DFT results

Task: estimate the DFT (r2SCAN) result for tetragonal ZnCo [P4/mmm].
Answer: atomic volume 12.1 Å3/atom

Q: What does DFT (r2SCAN) give for Ge2Si [P-3m1]?
A: The atomic volume is 21.8 Å3/atom.

Task: estimate the r2SCAN+U result for monoclinic CrCuO₄ [C2/c].
Answer: atomic volume 12.2 Å3/atom

Q: What does DFT (r2SCAN) give for Ba2ZnO3 [C2/c]?
A: The atomic volume is 17.4 Å3/atom.
In experiments on Ba2ZnO3 (C2/c), the volume is 17.36 Å³/atom (diffraction).

Q: What does DFT (r2SCAN) give for hexagonal Al₃C₂N [P6₃/mmc]?
A: The atomic volume is 10.9 Å3/atom.

Q: What does DFT (r2SCAN) give for rhombohedral SnK₂Si₃O₉ [R3]?
A: The atomic volume is 14.7 Å3/atom.
Measurements on SnK2Si3O9 (P63/m) find a volume of 13.75 Å³/atom (diffraction).

Q: What does r2SCAN+rVV10 give for monoclinic Rh₂Mg₃Sb₄ [Cc]?
A: The atomic volume is 22.4 Å3/atom.

Task: estimate the r2SCAN+rVV10 result for triclinic GaSiAsO₅ [P1].
Answer: atomic volume 13.0 Å3/atom